Calculated properties

Within HSE06+D3, Al6Se5S (space group P3m1) is found to have a theoretical band gap of 2.08 eV.
ordered Mn8Sn0.5Ge0.5 (space group C2/m) ([010] axis strained uniaxially by +1.2%) was studied in HSE06, where its theoretical band gap equals 0.00 eV.
LiGaS2 (space group Amm2) was studied in HSE06, where its theoretical band gap equals 1.23 eV. As measured, LiGaS2 (orthorhombic Pna21) has a band gap of 4.15 eV (single crystal, optical absorption).
YPt2B2C (space group I4/mmm) ([001] axis strained uniaxially by -1%) was studied in HSE06, where its theoretical band gap equals 0.00 eV. In experiments on unstrained YPt2B2C (LuNi2B2C type, I4/mmm), the band gap is 0 eV (a metal, no gap).
Nb3Co8Zn (space group P3m1) was studied in HSE06, where its theoretical band gap equals 0.00 eV.
Within GW (G0W0 from PBEsol), rock-salt ScSe (space group Fm-3m) is found to have a theoretical band gap of 0.00 eV.
Within HSE06, C11b Ti2Pd is found to have a theoretical band gap of 0.00 eV.
Within RS-DDH, NiO (space group R-3m) (under uniaxial strain of +1.5% in the [1-100] direction, other dimensions fixed) (remark: doubtful: the step to a band edge, which was taken from another method's bands, may not hold here) is found to have a theoretical band gap of 2.79 eV. When unstrained NiO (R-3m) is measured, the band gap is 4.0 eV (powder, O K-edge x-ray emission and absorption).
Within MN12-SX, RbInP (space group C2/m) is found to have a theoretical band gap of 0.69 eV.
C2Cl4N3P (space group Cmcm) (ε_biax = +0.75% in the (010) plane) was studied in HISS, where its theoretical band gap equals 5.48 eV.
Mg6Pd2AlGa (space group Pmm2) ([010] axis strained uniaxially by -0.5%) was studied in HSE12s, where its theoretical band gap equals 0.00 eV.
V4Mn (space group I4/m) was studied in r2SCAN+rVV10, where its theoretical band gap equals 0.00 eV.
Within HSE06, TiTaCu5Pt (space group Pmm2) (-3.6% biaxial strain in the (001) plane, other dimensions held) is found to have a theoretical band gap of 0.00 eV.
Within HSE06, SrIr3Ga2 (space group P6/mmm) is found to have a theoretical band gap of 0.00 eV.
Within M11, AuAlSTe (space group I2_12_12_1) is found to have a theoretical band gap of 5.51 eV.
Cs2RbSbF6 (space group Fm-3m) was studied in PBEsol+D3(BJ), where its theoretical band gap equals 3.95 eV.
Re3Ir (space group Pm-3m) (+2% biaxial strain in the (001) plane) was studied in HSE12, where its theoretical band gap equals 0.00 eV.
PrSeCl (space group P4/nmm) (in the PrTeCl lattice) was studied in HSE06, where its theoretical band gap equals 1.79 eV.
Within r2SCANh, B4P3As (space group P3m1) is found to have a theoretical band gap of 1.63 eV.
Within HISS+SOC, GaAsS4 (space group I-4) (in the InAsS4 lattice) is found to have a theoretical band gap of 3.85 eV.
W3Mo2Ru3 (space group Pm) was studied in M06-SX, where its theoretical band gap equals 0.00 eV.
Within TM, Ir2TiGa (space group Fm-3m) (in the Ir2ZnGa lattice) is found to have a theoretical band gap of 0.00 eV.
Within B3PW91, trirutile-type MgBi2O6 ([110] axis strained uniaxially by -1.5%) is found to have a theoretical band gap of 1.34 eV. Experimentally, unstrained MgBi2O6 (P42/mnm) has a band gap of 1.8 eV (powder, optical band gap).
Mg3GeO (space group Pm-3m) was studied in HSE06, where its theoretical band gap equals 0.00 eV.
Within r2SCAN, Zr4CrMn3 (space group P4/mmm) (on the lattice of Mo4CrMn3) is found to have a theoretical band gap of 0.00 eV.
Within HSE06, Sr3HfTiMnO9 (space group P3m1) is found to have a theoretical band gap of 3.45 eV.
CaMgO4 (space group P-1) (P-1 order with 58% unlike pairs) was studied in TM, where its theoretical band gap equals 3.64 eV.
Within PBEsol, RhSn (space group R-3m) is found to have a theoretical band gap of 0.00 eV.
PbMgSSe (space group R-3m) was studied in PBEsol, where its theoretical band gap equals 0.42 eV.
Within HISS, Mn2AlB2 MAB phase (space group Cmmm) ([001] axis strained uniaxially by -2%) is found to have a theoretical band gap of 0.00 eV. When unstrained Mn2AlB2 (Cmmm) is measured, the band gap is 0 eV (metallic, no gap).
BaS (space group P6_3/mmc) (under +4.5% shear between [0001] and [11-20]) was studied in PBEsol, where its theoretical band gap equals 1.76 eV. Experimentally, unstrained BaS (Fm-3m) has a band gap of 4.0 eV.
ScNbRuIn (space group P4mm) ([100] axis strained uniaxially by -0.8%) was studied in LAK, where its theoretical band gap equals 0.00 eV.